Compound & Space group & Case & measured & Theory & Remark & Magnetic moment per atom [μB/atom] \\
\hline
orthorhombic Fe$_7$Co & Pmmm & - & - & revPBE & doubtful & 0.39 \\
EuAg2Te2 & Pnma & - & - & PBE+U & - & 0.00 \\
orthorhombic KNiGaF$_6$ & Imma & - & - & r2SCAN & - & 0.00 \\
MnFeSe2 & P-3m1 & -2.4% uniaxial strain along [0001] & - & PBE & - & 1.25 \\
CoC$_2$N$_2$S$_2$ & - & nanosheet, ΔL/L$_0$ = +6% along the in-plane direction orthogonal to a shortest lattice vector, other dimensions clamped & - & PBE & - & 0.14 \\
hexagonal NiFe & P$\bar{6}$m2 & shear strain of +4.5% between the [1$\bar{1}$00] and [0001] directions & unstrained NiFe (alloy, Fm-3m): saturation moment per atom 1.64 μB (magnetic induction) & PBEsol & - & 1.54 \\
rhombohedral InFe$_3$O$_6$ & R3 & ε$_{biax}$ = +3% in the (0001) plane & - & PBEsol & - & 0.50 \\
tetragonal AlInMnNi & P4/mmm & - & - & LDA & - & 0.54 \\